With PBEsol, we obtain for a film, in (110) orientation, of Ca₃Ga₄Si₂ (≈8-Å-thick layer with the outermost Ca substituted by Y, indices in the ordered crystal's lattice basis) an average nearest-neighbor distance ⟨d_NN⟩ of 2.631 Å, a thickness excluding van der Waals radii of 6.678 Å and a first-neighbor distance from a substitutional site to the film's host atoms of 2.909 Å. Calculations on W8Cr [I4/mmm] with HSE06 yield an electronic DOS in a window of about ±0.4 eV centered on the Fermi energy of 0.344 states/eV per atom. With HSE06, we obtain for the (10-10) surface of Y2PdAs2 [P63mc] (14.7 Å film) (remark: doubtful: it includes the strain energy of another functional's geometry) a surface formation energy of 1.6 J m⁻². With HSE06+D3(BJ), we obtain for Sb2SeTe2 [P-1] a computed widest band gap in the vicinity of the Fermi level of 0.218 eV and a computed electronic gap between occupied and empty levels of 0.218 eV. Measurements on Sb2SeTe2 (alloy, R-3m) find a band gap of 0.38 eV (4.2 K, infrared transmission).